According to PBE0, MAX-phase Ti₂GeC has a bulk modulus of 175 GPa. Experimentally, it has a bulk modulus of 211 GPa (MAX phase).

According to revTPSS, FeGe2 (I4/mcm) has a local spin moment on Fe of 1.42 Bohr magnetons. As measured, FeGe2 (I4/mcm) has an ordered moment of 1 μB (for Fe, 4.2 K, approximate).

According to PBE, orthorhombic Cr₇C₃ has a formation energy per atom of -0.11 eV per atom. Experiment gives Cr7C3 (Pnma) a formation enthalpy of -149.2 kJ/mol (298 K, adiabatic oxygen combustion calorimetry).

At the PBE0 level, PrRu₄P₁₂ (Im-3) shows an atomic volume of 15.2 Å3/atom.

At the LAK level, PtSe₂ (P-3m1) shows an atomic volume of 24.1 Å3/atom. When it is measured, the volume is 20.18 Å³/atom (diffraction).

At the BLYP level, inverse spinel Fe₂TiO₄ (Imma) shows an atomic volume of 11.2 Å3/atom. When Fe2TiO4 (Fd-3m) is measured, the volume is 11.14 Å³/atom (diffraction).

According to DD-RSH-CAM, skutterudite IrSb₃ (at the r2SCAN geometry) has a calculated min. direct gap of 0.50 eV.

At the HSE06 level, Cu3N (Pm-3m) (remark: the highest polar mode's) shows a TO phonon frequency at Γ of 660 cm^-1.